First-principles data

[HSE06] Rb3VSe4 (I-43m): calculated band gap = 2.11 eV
[HSE06] Be11SiB2C4 (P3m1): calculated band gap = 0.15 eV
[HSE06] lithium zirconium fluoride (Li2ZrF6) (P-31m): calculated band gap = 9.15 eV
[HSE06] LiSrSb (P63/mmc): calculated band gap = 1.38 eV
[an optimally tuned hybrid with spin-orbit coupling] rhombohedral LaGaO3: calculated band gap = 6.02 eV [measured: LaGaO3 (orthorhombic perovskite, Pnma): band gap = 4.4 eV]
[HSE06] RbNaCu4P2 (R3m): calculated band gap = 1.74 eV
[r²SCAN] Th3P4-type Pa3As4: calculated band gap = 0.00 eV
[HSE06] cesium sodium gold oxide (CsNa2AuO2) (Pnnm): calculated band gap = 3.19 eV
[r²SCAN] Tl4SiO4 (P-3): calculated band gap = 1.78 eV
[DD-r²SCANH with spin-orbit coupling] ZnGa2GeN4 (I-4): calculated band gap = 3.35 eV [measured: ZnGa2GeN4 (alloy, P63mc): band gap = 3.02 eV]
[HSE06] Hf4Sn3Te3S8 (P3): calculated band gap = 0.30 eV
[HSEsol] cesium silver gallium bromide (Cs2AgGaBr6) (I-42m): calculated band gap = 4.20 eV